- GeSi9C2 (space group Cm): PET-OMAD-S (machine-learned potential) elastic Debye temperature 603.3 K
- GeSnS₂Se₂, 2D sheet: r²SCAN lattice constant a 3.639 Å, lattice constant b 6.299 Å, mean distance to the nearest neighbour 2.502 Å, height between the outermost atoms 3.106 Å, shortest distance from S to its first shell of neighbours 2.416 Å, longest distance from S to its first shell of neighbours 2.569 Å
- ZrTi₃Si₄ (space group No. 47): LAK (remark: doubtful: it includes the strain energy of another functional's geometry) energy of formation -0.41 eV/atom
- lithium sulphate (space group No. 63): GGA-PBEsol lattice constant a 5.469 Å, lattice constant b 8.135 Å, lattice constant c 6.103 Å, density 2.689 g/cm³, mean distance to the nearest neighbour 1.632 Å; vs experimental value: Li2SO4 (P21/c): density = 2.21 g/cm³ (288 K)
- rock-salt gallium(III) nitride: rev-vdW-DF2 longitudinal speed of sound in a polycrystal 7.494 km/s, transverse speed of sound in a polycrystal 4.498 km/s, elastic Debye temperature 692.8 K; vs experimental value: GaN (P63mc): longitudinal speed of sound = 7.799 km/s (single crystal, average of measured single-crystal elastic constants), transverse speed of sound = 4.444 km/s (single crystal, average of measured single-crystal elastic constants); GaN (wurtzite, P63mc): Debye temperature = 600 K
- Fe₂CoNi (space group No. 123), biaxial ε_∥ = +0.5%, (001) plane: GGA-PBE (remark: doubtful) lattice constant c 5.478 Å
- SnBi₂P₂I₂ (space group No. 160), at a pressure of 1.5 GPa: rev-vdW-DF2 density of states within about 0.2 eV of the Fermi level 0.548 states/eV per atom
- Sr₂NbTiO₆ (space group No. 123), at a pressure of 3 GPa: r²SCAN density of states within about 0.2 eV of the Fermi level 0.208 states/eV per atom
- ScPb₂NbO₆ (space group No. 25), biaxial ε_∥ = -3%, (010) plane: GGA-PBE volume 14.0 Å³/atom
- FeB-type MnB (space group Pnma): GGA-PBE longest distance from Mn to its first shell of neighbours 2.227 Å
- WTiO4 (space group P-4m2): r²SCAN net moment 0.05 μB/atom
- Hf2Zr3N5 (space group R-3m): PET-OMAD-S (machine-learned potential) (remark: without LO-TO splitting) top optical phonon 556 cm-1
- Y₃Si₆N₁₁ (space group No. 100), at a pressure of 4.5 GPa: r²SCAN hole mass (harmonic mean over directions) 1.509 m_e
- NbWS3Te (space group Pmm2), +1.6% uniaxial strain along [001]: PBE+D3(BJ) lattice constant a 3.283 Å, lattice constant b 12.53 Å, lattice constant c 5.759 Å, density 7.016 g/cm³, mean distance to the nearest neighbour 2.475 Å, shortest distance from Te to its first shell of neighbours 2.722 Å
- TaAl₂ (space group No. 225): AM05 energy of formation 0.68 eV/atom
- MgCdS₂ (space group No. 156), +1.5% uniaxial strain parallel to [112̄0]: PET-OMat-S (machine-learned potential) energy relative to the unstrained cell 0.881 meV/atom, uniaxial stress, positive in tension 0.757 GPa
- lime (calcia): rigid-ion Morse (force field) volume 13.6 Å³/atom; vs experimental value: volume = 13.91 Å³/atom (diffraction)
- KNaTa2S6 (space group P4/mmm): RPBE lowest optical phonon at the zone centre (negative if imaginary) -64.35 cm⁻¹
- zirconium germanate (space group No. 31): rigid-ion Morse (force field) bulk modulus 270 GPa; vs experimental value: ZrGeO4 (I41/a): bulk modulus = 238 GPa (high-pressure angle-dispersive powder X-ray diffraction)
- SiGe (space group No. 156): GFN1-xTB (tight binding) bulk modulus 77 GPa
- PbCaF₄ (space group No. 166): GGA-PBEsol hole mass (harmonic mean over directions) 4.652 m_e, shear modulus (Hill average) 28.27 GPa, Young's modulus (Hill average) 75.91 GPa, elastic constant C11 110.0 GPa, elastic constant C12 62.73 GPa
- 4H-germanium: Tersoff (force field) volume 22.6 Å³/atom; vs experimental value: Ge (Fd-3m): volume = 22.63 Å³/atom (298 K, diffraction)
- CdAs2SnS6, sheet: optB88-vdW energy of formation -0.22 eV/atom
- CdHgBr₂I₂ (space group No. 115): PBE+D3(BJ) lattice constant a 4.315 Å, lattice constant c 11.83 Å, density 5.480 g/cm³, mean distance to the nearest neighbour 2.742 Å, shortest distance from Cd to its first shell of neighbours 2.804 Å, longest distance from Cd to its first shell of neighbours 2.804 Å